Simulation summary

1. hexagonal iron germanide (P6/mmm): B3LYP spin moment per Fe atom 2.85 μ_B [measured: ordered moment 1.5 μB (B35-type hexagonal kagome (CoSn type), single crystal, for Fe, neutron scattering)]
2. FeCaSi2O6 (C2/c): HSEsol spin moment per Fe atom 3.46 μ_B
3. β-FeB (Pnma): LAK spin moment per Fe atom 2.79 μ_B [measured: ordered moment 1.1 μB (for Fe, 4 K, magnetisation)]
4. epsilon-FeSi (P213): r2SCAN-L spin moment per Fe atom 0.00 μ_B
5. BaFeSi4O10 (P4/ncc): LDA spin moment per Fe atom 3.25 μ_B
6. kamiokite (Mo3Fe2O8): rVV10 spin moment per Fe atom 3.28 μ_B, spin moment per Mo atom 0.06 μ_B [measured: ordered moment 4.61 μB (hexagonal polar, for Fe, 1.7 K, neutron powder diffraction)]
7. L12 Ni3Fe (Pm-3m): vdW-DF3-opt2 spin moment per Fe atom 2.86 μ_B, spin moment per Ni atom 0.67 μ_B [measured: ordered moment 3.1 μB (single crystal, for Fe, 300 K, atomically ordered, neutron scattering), ordered moment 0.62 μB (Cu3Au type (L1_2), for Ni, 298 K, neutron diffraction and magnetization)]
8. θ-Al13Fe4: revPBE+D3 spin moment per Fe atom 0.00 μ_B
9. schreibersite (triiron phosphide): r2SCAN0 spin moment per Fe atom 3.29 μ_B [measured: ordered moment 1.25 μB (Fe3P type, for Fe, Fe(III) site, neutron diffraction)]
10. ferrite (iron): rev-vdW-DF2 spin moment per Fe atom 2.19 μ_B [measured: ordered moment 2.2 μB (for Fe, polarized neutron diffraction)]
11. ferrous sulfate (FeSO4) (Pnma): vdW-DF3-opt2 spin moment per Fe atom 3.30 μ_B [measured: FeSO4 (orthorhombic, Cmcm): ordered moment 4.1 μB (for Fe, 4.2 K)]
12. marcasite-type iron diselenide (Pnnm): PBE0 spin moment per Fe atom 0.00 μ_B